Mo₅W (P4/mmm), uniaxially strained by -2.4% along [001] | EAM (force field) | ΔE vs. the undeformed cell: 10.78 meV atom⁻¹ | stress along the uniaxial loading direction (positive for tension): -9.022 GPa
SnBr2 (Pnma) | r2SCAN+rVV10 | calculated lowest direct bandgap: 3.037 eV; vs measured: band gap = 3.4 eV (powder, 300 K, diffuse reflectance)
CdZrO2Br2 (P4mm) | LDA | volume per atom: 18.0 Å3/atom
CsNbO₃ (caesium niobate) (R3m) | MACE-MPA-0 (machine-learned potential) | energy difference ΔE with respect to the Amm2 phase: 60.24 meV atom⁻¹
AlBNP (P-6m2), -2% uniaxial strain along [11-20] | HSE06@PBE | calculated E_gap: 0.43 eV
SnZrS₂Se₂ (Pm) | PBE (remark: doubtful: it includes the strain energy of another functional's geometry) | formation energy from the elements: -0.84 eV/atom
SnO₂ (stannic oxide) (P4₂/nmc) | SevenNet-l3i5+D3(BJ) (machine-learned potential) | volume per atom: 11.6 Å3/atom; vs measured: SnO2 (P42/mnm): volume = 11.92 Å³/atom (diffraction)
BAlAsSb (Pmm2), uniaxially strained by +1.5% along [010] | PBEsol | volume per atom: 20.7 Å3/atom
InMo₂Zr₂Te₈ (Imm2), -0.5% (001) biaxial strain | PBEsol | electronic density of states near the Fermi level (within about 0.4 eV): 0.374 states/eV per atom | max. atomic spin moment m_s: 0.001 Bohr magnetons
CuNiMo (P3m1) | PBEsol | electronic density of states near the Fermi level (within about 0.2 eV): 1.135 states/eV per atom | average electron speed at the Fermi level: 3.700 10⁵ m/s
PtPdSi (F-43m) | LDA | electronic density of states near the Fermi level (within about 0.2 eV): 0.459 states/eV per atom | average electron speed at the Fermi level: 6.359 10⁵ m/s
Ga₂YLaO₆ (R32) | HSEsol | calculated lowest direct bandgap: 5.653 eV
GeBiSbSe4 (I-4m2) | PBEsol | D_calc: 6.496 g/cm3 | mean nearest-neighbor separation: 2.803 Å | lattice parameter a: 5.703 Å | cell parameter along the c axis: 11.30 Å | mean radius of the first coordination shell around the selenium site: 2.848 Å
HfSiO₄ (hafnium orthosilicate) (P6₃mc) | AM05 (remark: doubtful) | hole eff. mass (directional harmonic avg.): 2.128 mₑ
HfZr3O8 (Amm2), -3% biaxial strain in the (001) plane, other dimensions held | PBE | electron effective mass: 0.88 mₑ
WNbO₅ (I4mm) | PET-OMAD-S (machine-learned potential) | volume per atom: 18.3 Å3/atom
In4AlP5 (Imm2) | GFN1-xTB (tight binding) | volume per atom: 25.3 Å3/atom
InSc₂N₃ (Immm), -3.6% strain along [100], no Poisson relaxation | HSE06 | calculated lowest direct bandgap: 2.799 eV
AlWZrC (P-3m1), P3m1 configuration, 17% heteroatomic pairs | PBEsol | volume per atom: 14.8 Å3/atom
Cd₂SrSi₂ (P-3m1), same cell size and shape as SrAl₂Si₂ | PBE+D3 | electronic density of states near the Fermi level (within about 0.2 eV): 0.574 states/eV per atom
ScSbSe₂Te (R3m), uniaxially strained by +1.5% along [1-100] | LDA (remark: doubtful) | electron effective mass: 0.50 mₑ
Sn₃Zn (P6₃/mmc) | PBEsol+D3(BJ) (remark: doubtful: it includes the strain energy of another functional's geometry) | formation energy from the elements: 0.07 eV/atom
NiPd₂Co (Pmm2) | PBE | electronic density of states near the Fermi level (within about 0.2 eV): 1.026 states/eV per atom | average electron speed at the Fermi level: 3.061 10⁵ m/s | spin polarization around the Fermi energy: -72.14 % | max. atomic spin moment m_s: 1.952 Bohr magnetons
NiPtGe₂ (Pmc2₁), uniaxially strained by +2% along [001] | PBE | electronic density of states near the Fermi level (within about 0.2 eV): 0.302 states/eV per atom | ΔE vs. the undeformed cell: 2.155 meV atom⁻¹ | stress along the uniaxial loading direction (positive for tension): 2.127 GPa